Calculated properties

In experiments on Bi2Te3 (R-3m), the electron affinity is 5.2 eV. At the r2SCAN+D4 level, an ultrathin sheet of Bi2Te3 (R-3m, No. 166) (1-layer) shows an electron affinity of 4.2 eV.

According to rev-vdW-DF2, a sheet of BSb (Fmm2) (3 layers) (remark: doubtful: the cells may differ in a second way, such as a distortion that only some of them made, so their differences needn't come from the stated change) has an electron affinity of 4.9 eV.

According to PBE+D3(BJ), an ultrathin sheet of BiSbSTe2 (R3m, No. 160) (1-layer) has a mean nearest-neighbour (NN) spacing of 2.925 Å, a height difference Δz between the highest and lowest atoms of 7.234 Å and an a of 4.182 Å.

At the r2SCAN+rVV10 level, La(Ca) (8-fold site) in Ca2SrMgSi2 (P21/c, No. 14) (substituted fraction x = 1/8) (remark: doubtful: the moment doesn't fit the electron count, so bands are partly filled on this k-mesh) shows a total magnetic moment per cell of 0.801 μ_B and a largest atomic spin magnetic moment of 0.081 μ_B.

At the r2SCANh level, a neutral Li-on-Mn antisite in Li2MgMn3O8 (R-3m) (28-atom cell) shows a theoretical largest eigenvalue gap in the neighborhood of the Fermi level of 1.128 eV, a theoretical ε(lowest unoccupied) − ε(highest occupied) of 0.482 eV, a total magnetic moment per cell of 12 μ_B and a largest atomic spin magnetic moment of 2.643 μ_B.

According to optB88-vdW, WMoSi4 (Cmmm, No. 65) (remark: doubtful: it includes the strain energy of another functional's geometry) has a formation energy from the elements of -0.2 eV/atom.

In experiments on MgGeO3 (C2/c), the volume is 10.88 Å³/atom (293 K, diffraction). According to MACE-MPA-0 (machine-learned potential), MgGeO3 (C2/m, No. 12) has a volume of 11 Å^3/atom.

According to DFT-PBEsol, H(i)× in rock salt SrS (Fm-3m, No. 225) (32 atoms/cell) has a total magnetic moment per cell of 1 μ_B and a largest atomic spin magnetic moment of 0.490 μ_B.